hexagonal Co₂Ni₂SiGe (P-6m2) (at 4 GPa) was studied in GGA-PBE, where its unit cell dimension a equals 3.940 angstrom, its unit cell dimension c equals 4.952 angstrom, its density equals 8.381 g/cm³ and its avg. NN distance rNN equals 2.328 angstrom.
Within GGA-PBE, orthorhombic ZnHgSeTe (Pmm2) (+1% biaxial strain in the (100) plane) is found to have a unit cell dimension a of 4.319 angstrom, a b-axis length of 4.450 angstrom, a unit cell dimension c of 6.309 angstrom, a density of 6.470 g/cm³, an avg. NN distance rNN of 2.629 angstrom and a shortest bond length from Se to its first coordination sphere of 2.545 angstrom.
monoclinic Si₄Ge₃Sn (Cm) (+1.6% uniaxial strain along [010]) was studied in GGA-PBE, where its unit cell dimension a equals 13.39 angstrom, its b-axis length equals 4.101 angstrom, its unit cell dimension c equals 6.986 angstrom, its density equals 3.948 g/cm³, its avg. NN distance rNN equals 2.436 angstrom and its shortest bond length from Ge to its first coordination sphere equals 2.399 angstrom.
Within GGA-PBEsol, cubic TbAg₂Ga (Fm-3m) is found to have a unit cell dimension a of 6.740 angstrom, a density of 9.641 g/cm³ and an avg. NN distance rNN of 2.918 angstrom.
Within GGA-PBEsol, SnPbGe2 (Pmm2) (-1.6% biaxial strain in the (100) plane) is found to have a unit cell dimension a of 4.359 angstrom, a b-axis length of 4.343 angstrom, a unit cell dimension c of 6.251 angstrom, a density of 6.612 g/cm³, an avg. NN distance rNN of 2.607 angstrom and a shortest bond length from Pb to its first coordination sphere of 2.700 angstrom.
Within GGA-PBE, rhombohedral Ga₃Al₂PAs₄ (R3m) (-1% uniaxial strain along [0001]) is found to have a unit cell dimension a of 4.034 angstrom, a unit cell dimension c of 48.81 angstrom, a density of 4.301 g/cm³, an avg. NN distance rNN of 2.446 angstrom, a shortest bond length from P to its first coordination sphere of 2.374 angstrom and a maximum first-shell P–neighbour separation r_max of 2.440 angstrom.
Within GGA-PBE, tetragonal IrAl₂ (P4/mmm) (+2% biaxial strain in the (001) plane) is found to have a unit cell dimension a of 4.376 angstrom, a unit cell dimension c of 2.796 angstrom, a density of 7.636 g/cm³, an avg. NN distance rNN of 2.596 angstrom, a shortest bond length from Ir to its first coordination sphere of 2.596 angstrom and a maximum first-shell Ir–neighbour separation r_max of 2.796 angstrom.
Within GGA-PBE, monoclinic ZrNbRu₂Si₂ (Pm) (-1% uniaxial strain along [100]) is found to have a unit cell dimension a of 6.539 angstrom, a b-axis length of 3.759 angstrom, a unit cell dimension c of 11.28 angstrom, a density of 7.952 g/cm³, an avg. NN distance rNN of 2.545 angstrom and a shortest bond length from Nb to its first coordination sphere of 2.674 angstrom.
orthorhombic TiGeSi (F222) (-3% uniaxial strain along [001]) was studied in GGA-PBE, where its unit cell dimension a equals 4.984 angstrom, its b-axis length equals 8.496 angstrom, its unit cell dimension c equals 8.439 angstrom, its density equals 5.524 g/cm³, its avg. NN distance rNN equals 2.549 angstrom and its shortest bond length from Ti to its first coordination sphere equals 2.546 angstrom.
Within GGA-PBE, tetragonal GeBi₂Te₄ (I-4m2) is found to have a unit cell dimension a of 6.238 angstrom, a unit cell dimension c of 12.28 angstrom, a density of 6.957 g/cm³ and an avg. NN distance rNN of 3.060 angstrom. In experiments on GeBi2Te4 (trigonal, R-3m), the density is 7.512 g/cm³ (X-ray density).
LiCa4GaAs4 (Cm) (+2.4% uniaxial strain along [001]) was studied in GGA-PBE, where its unit cell dimension a equals 15.91 angstrom, its b-axis length equals 4.222 angstrom, its unit cell dimension c equals 7.400 angstrom, its density equals 3.586 g/cm³, its avg. NN distance rNN equals 2.688 angstrom and its shortest bond length from As to its first coordination sphere equals 2.470 angstrom.
monoclinic SnPSe₃ (P2₁/c) (-3% uniaxial strain along [100]) was studied in GGA-PBE, where its unit cell dimension a equals 6.746 angstrom, its b-axis length equals 7.926 angstrom, its unit cell dimension c equals 12.05 angstrom, its density equals 4.779 g/cm³, its avg. NN distance rNN equals 2.349 angstrom and its shortest bond length from P to its first coordination sphere equals 2.199 angstrom. In experiments on SnPSe3 (P21/c), a = 6.808, b = 7.682, c = 11.667 Å (single crystal, 293 K, single-crystal X-ray diffraction, on the paper's own axes). In experiments on unstrained SnPSe3 (P21/c), the density is 5.056 g/cm³ (single crystal, calculated from X-ray cell).
AlB2N2P (Cm) was studied in rVV10, where its unit cell dimension a equals 5.229 angstrom, its b-axis length equals 7.214 angstrom, its unit cell dimension c equals 4.961 angstrom, its density equals 2.168 g/cm³, its avg. NN distance rNN equals 1.605 angstrom and its conventional-cell β equals 118.3 °.
Within GGA-PBE, MnP-type NiSi (Pnma) is found to have a unit cell dimension a of 5.143 angstrom, a b-axis length of 3.391 angstrom, a unit cell dimension c of 5.602 angstrom, a density of 5.899 g/cm³, an avg. NN distance rNN of 2.287 angstrom and a shortest bond length from Si to its first coordination sphere of 2.287 angstrom. Experiment gives NiSi (Pnma) a = 5.18, b = 3.34, c = 5.62 Å (diffraction, on the paper's own axes) and a density of 5.99 g/cm³.
orthorhombic GeSi₅ (Pmma) (at 3 GPa) was studied in GGA-PBE, where its unit cell dimension a equals 11.59 angstrom, its b-axis length equals 3.862 angstrom, its unit cell dimension c equals 5.452 angstrom, its density equals 2.900 g/cm³, its avg. NN distance rNN equals 2.352 angstrom and its shortest bond length from Ge to its first coordination sphere equals 2.390 angstrom.
Hf3ZrS8 (C2/m) was studied in PBE+D3(BJ), where its unit cell dimension a equals 23.81 angstrom, its b-axis length equals 3.609 angstrom, its unit cell dimension c equals 6.246 angstrom, its density equals 5.662 g/cm³, its avg. NN distance rNN equals 2.537 angstrom and its conventional-cell β equals 105.2 °.
orthorhombic ZrTiVSi₃ (Amm2) was studied in r²SCAN, where its unit cell dimension a equals 3.645 angstrom, its b-axis length equals 3.733 angstrom, its unit cell dimension c equals 13.68 angstrom, its density equals 4.894 g/cm³, its avg. NN distance rNN equals 2.620 angstrom and its shortest bond length from Zr to its first coordination sphere equals 2.767 angstrom.
Within PBE+U, hexagonal Ba₃Fe₂TeO₉ (P6₃mc) is found to have a unit cell dimension a of 5.829 angstrom and a unit cell dimension c of 14.40 angstrom.
Within GGA-PBEsol, Cd3Zn3S5Se (P3m1) (+2% uniaxial strain along [11-20]) is found to have a unit cell dimension a of 3.970 angstrom, a unit cell dimension c of 19.60 angstrom, a density of 4.728 g/cm³, an avg. NN distance rNN of 2.382 angstrom, a shortest bond length from Zn to its first coordination sphere of 2.307 angstrom and a maximum first-shell Zn–neighbour separation r_max of 2.452 angstrom.
monoclinic ZrMo₅N₆ (C2/m) (-0.8% biaxial strain in the (001) plane) was studied in r²SCAN, where its unit cell dimension a equals 14.87 angstrom, its b-axis length equals 2.880 angstrom, its unit cell dimension c equals 5.749 angstrom, its density equals 8.838 g/cm³, its avg. NN distance rNN equals 2.159 angstrom and its shortest bond length from N to its first coordination sphere equals 2.143 angstrom.
Within GGA-PBE, Ta5Al2C3 (R-3m) (-1% biaxial strain in the (0001) plane) is found to have a unit cell dimension a of 3.069 angstrom, a unit cell dimension c of 50.22 angstrom, a density of 12.10 g/cm³, an avg. NN distance rNN of 2.320 angstrom, a shortest bond length from Ta to its first coordination sphere of 2.175 angstrom and a maximum first-shell Ta–neighbour separation r_max of 2.213 angstrom.
Within GGA-PBE, KNO3 (R3m) is found to have a unit cell dimension a of 5.522 angstrom, a unit cell dimension c of 9.427 angstrom, a density of 2.023 g/cm³ and an avg. NN distance rNN of 1.587 angstrom. Experimentally, it has a = 5.47, c = 8.992 Å (298 K, diffraction). Experimentally, KNO3 (orthorhombic, Pnma) has a density of 2.11 g/cm³ (298 K).
Within GGA-PBEsol, monoclinic PdNiGe₂ (P2₁/m) (+1.5% biaxial strain in the (010) plane) is found to have a unit cell dimension a of 5.603 angstrom, a b-axis length of 3.427 angstrom, a unit cell dimension c of 6.078 angstrom, a density of 8.831 g/cm³, an avg. NN distance rNN of 2.393 angstrom and a shortest bond length from Ge to its first coordination sphere of 2.332 angstrom.
rhombohedral Ga₂PSb (R3m) was studied in GGA-PBE, where its unit cell dimension a equals 4.146 angstrom, its unit cell dimension c equals 20.39 angstrom, its density equals 4.796 g/cm³, its avg. NN distance rNN equals 2.465 angstrom, its shortest bond length from P to its first coordination sphere equals 2.380 angstrom and its maximum first-shell P–neighbour separation r_max equals 2.497 angstrom.